| Formula | Symmetry | Case | Functional | Result | experiment |
|---|---|---|---|---|---|
| C5H5BrClN | Pca2_1 | under 2 GPa | r²SCAN+D3(BJ) | a-axis lattice constant 14.22 Å; length of lattice vector b 3.956 Å; unit-cell parameter c 10.28 Å; D_calc 2.233 g/cm^3; mean nearest-neighbour (NN) spacing 1.221 Å; shortest H–X distance (X in the first shell) 1.068 Å | C5H5BrClN (Pca21): a = 14.274, b = 4.44, c = 10.581 Å (297 K, diffraction, on the paper's own axes) |
| TiNb3B4 | Pmm2 | - | r2SCAN | a-axis lattice constant 3.137 Å; length of lattice vector b 3.282 Å; unit-cell parameter c 8.706 Å; D_calc 6.853 g/cm^3; mean nearest-neighbour (NN) spacing 2.129 Å | - |
| TaCo4Al5 | P4/mmm | - | r2SCAN | a-axis lattice constant 2.828 Å; unit-cell parameter c 15.37 Å; D_calc 7.454 g/cm^3; mean nearest-neighbour (NN) spacing 2.484 Å; shortest Al–X distance (X in the first shell) 2.444 Å; largest Al–ligand distance in the first coordination shell 2.453 Å | - |
| Zr3MoRu2Si3 | Amm2 | - | r2SCAN | a-axis lattice constant 3.500 Å; length of lattice vector b 11.88 Å; unit-cell parameter c 6.968 Å; D_calc 7.519 g/cm^3; mean nearest-neighbour (NN) spacing 2.580 Å; shortest Si–X distance (X in the first shell) 2.438 Å | - |
| CoGe2 | P42/mnm | +1% biaxial strain in the (001) plane | r2SCAN | a-axis lattice constant 5.695 Å; unit-cell parameter c 3.084 Å; D_calc 6.781 g/cm^3; mean nearest-neighbour (NN) spacing 2.296 Å; shortest Ge–X distance (X in the first shell) 2.296 Å; largest Ge–ligand distance in the first coordination shell 2.318 Å | unstrained CoGe2 (face-centered orthorhombic): density = 7.5 g/cm³ |
| Cu4Cd2Ge2SeSTe6 | Cm | - | PBEsol | a-axis lattice constant 11.57 Å; length of lattice vector b 8.485 Å; unit-cell parameter c 8.478 Å; D_calc 5.986 g/cm^3; mean nearest-neighbour (NN) spacing 2.451 Å; conventional unit cell angle β 90.74 ° | - |
| VPdS2 | P-6m2 | - | r2SCAN | a-axis lattice constant 3.131 Å; unit-cell parameter c 7.508 Å; D_calc 5.772 g/cm^3; mean nearest-neighbour (NN) spacing 2.300 Å | - |
| Mg2PN3 | Cmc21 | - | r2SCAN | a-axis lattice constant 9.712 Å; length of lattice vector b 5.645 Å; unit-cell parameter c 4.692 Å; D_calc 3.140 g/cm^3; mean nearest-neighbour (NN) spacing 1.777 Å | a = 9.705 Å (powder X-ray diffraction, on the paper's own axes) |
| Cd3BeS2Te2 | Pm | - | HSE06 | a-axis lattice constant 7.294 Å; length of lattice vector b 4.228 Å; unit-cell parameter c 7.439 Å; D_calc 5.135 g/cm^3; mean nearest-neighbour (NN) spacing 2.415 Å; conventional unit cell angle β 110.3 ° | - |
| Pb3CdSnTe5 | R3m | R3m-type order, 29% pairs of dissimilar atoms | r2SCAN | a-axis lattice constant 4.533 Å; unit-cell parameter c 55.48 Å; D_calc 7.523 g/cm^3; mean nearest-neighbour (NN) spacing 3.178 Å | - |
| C5H12Cl2N2Pd | P2_12_12_1 | under 1.5 GPa | r²SCAN+rVV10 | a-axis lattice constant 6.970 Å; length of lattice vector b 9.783 Å; unit-cell parameter c 11.50 Å; D_calc 2.350 g/cm^3; mean nearest-neighbour (NN) spacing 1.228 Å; shortest Cl–X distance (X in the first shell) 2.243 Å | C5H12Cl2N2Pd (P212121): a = 7.213, b = 10.595, c = 11.664 Å (150 K, diffraction, on the paper's own axes) |
| Au12Zn3Cu | Im-3m | - | r2SCAN | a-axis lattice constant 8.093 Å; D_calc 16.44 g/cm^3; mean nearest-neighbour (NN) spacing 2.855 Å; shortest Cu–X distance (X in the first shell) 2.854 Å; largest Cu–ligand distance in the first coordination shell 2.854 Å | - |
| Zr4NiPt3Ge4 | Pm | -3% [010] uniaxial strain | r2SCAN | a-axis lattice constant 6.743 Å; length of lattice vector b 3.838 Å; unit-cell parameter c 7.689 Å; D_calc 10.84 g/cm^3; mean nearest-neighbour (NN) spacing 2.569 Å; shortest Pt–X distance (X in the first shell) 2.487 Å | - |
| C6H4S4 | P-1 | under 3 GPa | HSE06+D3 | a-axis lattice constant 7.368 Å; length of lattice vector b 8.106 Å; unit-cell parameter c 12.16 Å; D_calc 1.957 g/cm^3; mean nearest-neighbour (NN) spacing 1.301 Å; shortest S–X distance (X in the first shell) 1.719 Å | C6H4S4 (P-1): a = 8.31, b = 12.78, c = 7.958 Å (100 K, X-ray diffraction, on the paper's own axes) |
| C15H10O2 | P-1 | under 3 GPa | HSE06+D3 | a-axis lattice constant 3.540 Å; length of lattice vector b 9.014 Å; unit-cell parameter c 14.29 Å; D_calc 1.675 g/cm^3; mean nearest-neighbour (NN) spacing 1.145 Å; shortest C–X distance (X in the first shell) 1.076 Å | C15H10O2 (P-1): a = 3.89, b = 9.384, c = 14.852 Å (single crystal, 296 K, single-crystal X-ray diffraction, on the paper's own axes) |
| TaNb2MoS8 | Pmm2 | at 1 GPa | r²SCAN+D3(BJ) | a-axis lattice constant 3.282 Å; length of lattice vector b 12.03 Å; unit-cell parameter c 5.692 Å; D_calc 5.315 g/cm^3; mean nearest-neighbour (NN) spacing 2.439 Å; shortest S–X distance (X in the first shell) 2.422 Å | - |